According to TASK, GaAlBP3 in P3m1 has a calculated min. direct gap of 1.717 eV.

As measured, Ni3Fe (Pm-3m) has an ordered moment of 2.97 μB (for Fe, neutron diffraction). At the DFT-LDA level, L12 Ni3Fe in Pm-3m shows a density of electronic states g(E) within roughly 0.4 eV on either side of the Fermi level of 0.975 states/eV per atom, a spin polarization near E_F of -57.13 % and a maximum site-projected spin moment of 2.779 μ_B.

At the HSE06 hybrid DFT level, RhAu in I41/amd (on the lattice of RhPt) shows a calculated E_g of 0.00 eV.

According to DFT (PBEsol), Pd3Se2 in R32, no. 155 has an intrinsic resistivity at 300 K of 22.7 μΩ cm.

According to HSEsol, TiVGe2Si2 in C2, no. 5 has a density of electronic states g(E) within roughly 0.2 eV on either side of the Fermi level of 0.246 states/eV per atom.

At the DFT (PBEsol) level, NaAuZn2Sn in I4mm, no. 107 shows a lowest zone-centre optic mode frequency (negative when imaginary) of 64.85 1/cm.

According to BEEF-vdW, BaCaIrAgN in Imma, no. 74 (-0.5% isotropic strain within the (001) plane) has a volume of 23.2 Å3/atom.

At the DFT (PBEsol) level, WMoSn in I4/mmm (-0.5% biaxial strain in the (001) plane) shows a density of electronic states g(E) within roughly 0.2 eV on either side of the Fermi level of 0.338 states/eV per atom, an energy relative to the unstrained structure of 0.919 meV per atom and a mean in-plane stress σ_∥ (positive = tensile) of -1.636 GPa.

At the HSE06 hybrid DFT level, ZrRuN in P4/nmm, no. 129 shows a K_0 of 272 GPa.

At the DFT (PBEsol) level, Cd2Zn2S3Se in Cmm2, no. 35 shows a polycrystalline transverse sound velocity of 2.184 km/s and a Debye characteristic temperature from elastic data of 258.4 K.

According to PET-MAD-S 1.6 (machine-learned potential), TaRuCu in I4mm, no. 107 has a G_H of 68.85 GPa, a Young's modulus (Voigt–Reuss–Hill average) of 185.1 GPa, an elastic stiffness constant C11 of 245.2 GPa, an elastic stiffness constant C12 of 205.7 GPa, an elastic stiffness constant C13 of 148.2 GPa and an elastic stiffness constant C33 of 284.8 GPa.

According to vdW-DF2, GeZr2S3Se3 in P3m1 (remark: without LO-TO splitting) has a highest phonon wavenumber at q = 0 (without LO–TO splitting) of 300 1/cm.

At the r2SCAN meta-GGA level, Zn2BiSbO6 in R-3, no. 148 shows an E_form of -1.50 eV per atom.

According to DFT (PBEsol), Sn4PbS2Se3 in Imm2, no. 44 has a lowest zone-centre optic mode frequency (negative when imaginary) of -56.27 1/cm.

According to r2SCAN meta-GGA, LuPd2Ga2 in I4/mmm, no. 139 (same cell size and shape as LuPd2Si2) has a density of electronic states g(E) within roughly 0.2 eV on either side of the Fermi level of 0.543 states/eV per atom, an orientationally averaged unscreened plasma frequency of 5.379 eV, a basal-plane Drude plasma energy ħω_p of 5.137 eV, an ω_p ∥ c of 5.833 eV, a directionally averaged resistivity–mean free path product of 10.69 10⁻¹⁶ Ω m² and a basal-plane ρλ of 9.986 10⁻¹⁶ Ω m².

According to SevenNet-0 (machine-learned potential), LiAgPbSnS2Se2 in P1, no. 1 has a K_0 of 19 GPa.